Q: What does DFT-PBEsol give for SnBaK₂I₆ (R3, No. 146) (at 1 GPa) (remark: doubtful)?
A: The harmonic mean of the directional hole effective masses is 1.978 m_0.

Q: What does DFT-PBEsol give for Rb₂CsPO₄ (I4̄2m, No. 121) (remark: doubtful: two programs disagree under PBEsol)?
A: The harmonic mean of the directional hole effective masses is 3.808 m_0.

Q: What does AM05 give for CdCaPH (R3̄m, No. 166)?
A: The harmonic mean of the directional hole effective masses is 0.285 m_0.

Task: estimate the GFN1-xTB (tight binding) result for B₅SbAs₄ (R3m, No. 160).
Answer: harmonic mean of the directional hole effective masses 0.225 m_0

Task: estimate the DFT (LDA) result for C₄H₅BrClN₃ (P1̄, No. 2) (remark: doubtful).
Answer: harmonic mean of the directional hole effective masses 1.608 m_0

Q: What does mBJ give for Hf₂ZrBaO₇ (C2, No. 5) (remark: doubtful)?
A: The harmonic mean of the directional hole effective masses is 2.683 m_0.

Q: What does DFT (r2SCAN) give for PbTlI₃ (Pnma, No. 62) (remark: doubtful)?
A: The harmonic mean of the directional hole effective masses is 0.870 m_0.

Task: estimate the DFT-PBEsol result for GaAlLi₂K₄P₄ (I222, No. 23) (+0.75% biaxial strain in the (001) plane) (remark: doubtful).
Answer: harmonic mean of the directional hole effective masses 1.580 m_0

Task: estimate the MS-B86bl result for Ta₂BaSe₂S₄ (Cm, No. 8) (at 1 GPa).
Answer: harmonic mean of the directional hole effective masses 0.497 m_0

Q: What does vdW-DF2 give for IrTeBr (P3m1, No. 156)?
A: The harmonic mean of the directional hole effective masses is 0.967 m_0, the Hill shear modulus is 15.34 GPa, the isotropic Young's modulus in the Voigt–Reuss–Hill (VRH) scheme is 39.30 GPa, the elastic stiffness constant C11 is 93.43 GPa and the elastic stiffness constant C12 is 29.32 GPa.

Task: estimate the GLLB-SC result for TaLi₇O₆ (R3, No. 146) (+0.5% biaxial strain in the (10-10) plane).
Answer: harmonic mean of the directional hole effective masses 1.381 m_0

Q: What does hybrid DFT (HSE06) give for litharge (PbO) (-1% uniaxial strain along [100]) (remark: doubtful)?
A: The harmonic mean of the directional hole effective masses is 1.940 m_0.

Q: What does mBEEF give for Kr (Fm3̄m, No. 225) (at 4 GPa) (remark: doubtful)?
A: The harmonic mean of the directional hole effective masses is 1.334 m_0.

Task: estimate the PBEsol+D3(BJ) result for P₄SO₆ (P2₁/c, No. 14) (at 1 GPa).
Answer: harmonic mean of the directional hole effective masses 0.860 m_0

Q: What does TASK give for chalcopyrite SnCdP₂ (I4̄2d, No. 122)?
A: The harmonic mean of the directional hole effective masses is 0.222 m_0.

Q: What does mTASK give for CSe₂ (Pnma, No. 62)?
A: The harmonic mean of the directional hole effective masses is 1.337 m_0.

Q: What does DFT (r2SCAN) give for NbScLu₂O₇ (Cm, No. 8) (remark: doubtful)?
A: The harmonic mean of the directional hole effective masses is 1.880 m_0.

Q: What does DFT-PBEsol give for GaCd₂CuS₄ (I4̄2m, No. 121)?
A: The harmonic mean of the directional hole effective masses is 0.391 m_0.

Task: estimate the DFT (r2SCAN) result for SrS3 (Aea2) (+2.4% biaxial strain in the (001) plane, other dimensions held).
Answer: harmonic mean of the directional hole effective masses 0.775 m_0, energy difference ΔE with respect to the unstrained lattice 6.556 meV/atom and average in-plane stress (tensile positive) 1.770 GPa

Q: What does AK13 give for RuLu₂LiO₆ (C2/m, No. 12)?
A: The harmonic mean of the directional hole effective masses is 2.115 m_0 and the largest single-site spin moment (m_max) is 2.119 Bohr magnetons.

Task: estimate the DFT (r2SCAN) result for orthorhombic FeSi₂ (at 4 GPa).
Answer: harmonic mean of the directional hole effective masses 0.265 m_0
In the lab, FeSi2 (Cmce) at ambient pressure shows a hole mass of 0.9 m_e (multi-band fit to Udono's measured conductivity).

Q: What does AM05 give for Ag₂CdMgCs₂S₄ (C222, No. 21) (remark: doubtful)?
A: The harmonic mean of the directional hole effective masses is 1.054 m_0.

Task: estimate the r²SCAN+rVV10 result for WTe₂ (P6̄m2, No. 187) (-1.5% biaxial strain in the (0001) plane) (remark: doubtful: two programs disagree under rev-vdW-DF2).
Answer: harmonic mean of the directional hole effective masses 0.623 m_0

Q: What does DFT (LDA) give for C₁₃H₆F₃I₂N (P2₁2₁2₁, No. 19) (at 4 GPa)?
A: The harmonic mean of the directional hole effective masses is 1.199 m_0.

Q: What does WC give for Sc₂GeO₅ (C2/c, No. 15) (-2% uniaxial strain along [010])?
A: The harmonic mean of the directional hole effective masses is 2.886 m_0.

Task: estimate the r²SCAN+rVV10 result for C₁₆H₁₁BrO (P2₁/c, No. 14) (at 1.5 GPa).
Answer: harmonic mean of the directional hole effective masses 3.097 m_0

Q: What does DFT (r2SCAN) give for beta-Lu₂Si₂O₇ (at 1.5 GPa)?
A: The harmonic mean of the directional hole effective masses is 2.710 m_0.

Task: estimate the v2-sregTM result for Al₂GaIn₂N₅ (I4̄m2, No. 119).
Answer: harmonic mean of the directional hole effective masses 0.402 m_0

Task: estimate the HLE16 result for Ni₂ZnBr₆ (P3̄1m, No. 162) (on the lattice of CdNi2Br6) (remark: doubtful).
Answer: harmonic mean of the directional hole effective masses 2.693 m_0

Q: What does DFT-PBEsol give for MgZn6Se5Te2 (R3m) (remark: doubtful: the gap is so narrow that the bands may be inverted)?
A: The harmonic mean of the directional hole effective masses is 0.275 m_0.

Task: estimate the TASK result for C₅FeO₅ (C2/c, No. 15) (at 3 GPa) (remark: doubtful).
Answer: harmonic mean of the directional hole effective masses 6.756 m_0

Q: What does optB88-vdW give for CsRbBr2Cl4 (R-3m) (remark: doubtful)?
A: The harmonic mean of the directional hole effective masses is 2.550 m_0.